DFT results

crystal  space group  case  experiment  functional  remark  calculated band gap [eV]
Al2AsSb  Pmm2  -  -  DFT (LDA)  -  0.00
3C-SiC  F-43m  -2% biaxial strain in the (001) plane  unstrained SiC (β (cubic, diamond-type), F-43m): band gap 2.2 eV  GW (G0W0@PBE)  -  2.04
Mg6S3Te2Se  P31m  -  -  HSEsol  -  2.71
SnWO5  Pmn21  at 9 GPa  -  DFT-PBE  -  0.84
wurtzite indium(III) antimonide  -  -  InSb (zincblende, F-43m): band gap 0.18 eV (298 K)  PBE0  doubtful: the run may have ended in a false, metastable or unconverged electronic or spin state  0.00
cesium tungsten nitride CsW2N6  Fd-3m  fixed CsW2O6 cell  -  AM05  -  0.00
K2PbGeO4  C2  -  -  LAK  -  3.30
GeTiO4  F-43m  -  -  revPBE  -  4.30
cadmium bismuth oxide Cd2Bi2O7  C2/m  -  -  DFT-r2SCAN  -  0.18
aluminum gallium phosphide Al3GaP4  Cm  -  -  HSE06@PBE  -  2.38
TaMoP2Cl2  P-6m2  -  -  LDA (VWN)  -  0.00
Hg2PbSnS4  Cmmm  -  -  DFT-r2SCAN  -  0.00
indium(III) oxide (In2O3)  P-3m1  -  In2O3 (Ia-3): band gap 2.61 eV  PBE+D3(BJ)  -  0.71
C40 chromium disilicide  -  -  band gap 0.35 eV (C40 hexagonal, indirect)  DFT-PBEsol  -  0.34
gadolinium bismuth vanadium oxide GdBiV2O8  I-4m2  -  GdBiV2O8 (alloy, I41/amd): band gap 2.6 eV (diffuse reflectance)  DFT-HSE06  -  4.14
CsGeI2Br  P4/mmm  -  -  HSE06@PBE  -  1.05